Task: estimate the r²SCAN+rVV10 result for Ba5As3 (space group P63/mcm) (remark: has imaginary modes; without LO-TO splitting).
Answer: highest optical phonon frequency at Γ 145 cm^-1

Q: What does r2SCAN give for AgGa5Se4S4 (space group P-42m) (remark: without LO-TO splitting)?
A: The highest optical phonon frequency at Γ is 361 cm^-1.

Q: What does r2SCAN give for BiInO3 (space group R3c) (remark: without LO-TO splitting)?
A: The highest optical phonon frequency at Γ is 619 cm^-1.

Task: estimate the r2SCAN result for NaHgF<sub>3</sub> (space group P2<sub>1</sub>3) (remark: without LO-TO splitting).
Answer: highest optical phonon frequency at Γ 405 cm^-1

Q: What does r²SCAN+rVV10 give for Sr<sub>3</sub>SnN (space group Pm-3m) (remark: without LO-TO splitting)?
A: The highest optical phonon frequency at Γ is 241 cm^-1.

Task: estimate the r²SCAN+U result for NH<sub>5</sub>VSe<sub>2</sub>O<sub>7</sub> (space group P2<sub>1</sub>/m) (remark: has imaginary modes; without LO-TO splitting).
Answer: highest optical phonon frequency at Γ 3442 cm^-1

Q: What does r²SCAN+rVV10 give for K(NH<sub>3</sub>)<sub>2</sub>NH<sub>2</sub> (space group C222<sub>1</sub>) (remark: without LO-TO splitting)?
A: The highest optical phonon frequency at Γ is 3475 cm^-1.

Task: estimate the r2SCAN result for magnesium borohydride (Mg(BH<sub>4</sub>)<sub>2</sub>) (space group P4<sub>2</sub>nm) (remark: has imaginary modes; without LO-TO splitting).
Answer: highest optical phonon frequency at Γ 2552 cm^-1

Task: estimate the r2SCAN result for CuPt2S4 (space group P2/m) (remark: without LO-TO splitting).
Answer: highest optical phonon frequency at Γ 397 cm^-1

Q: What does r²SCAN+U give for ZnFe(CO<sub>3</sub>)<sub>2</sub> (space group P-1) (remark: without LO-TO splitting)?
A: The highest optical phonon frequency at Γ is 1420 cm^-1.

Task: estimate the r2SCAN result for In<sub>3</sub>AlN<sub>4</sub> (space group Cm) (remark: without LO-TO splitting).
Answer: highest optical phonon frequency at Γ 645 cm^-1

In the lab, Na3AlH6 (P21/c) shows a highest zone-centre phonon of 1556 cm⁻¹ (Raman).
Task: estimate the r2SCAN result for sodium aluminum hexahydride (Na<sub>3</sub>AlH<sub>6</sub>) (space group P2<sub>1</sub>/c) (remark: without LO-TO splitting).
Answer: highest optical phonon frequency at Γ 1590 cm^-1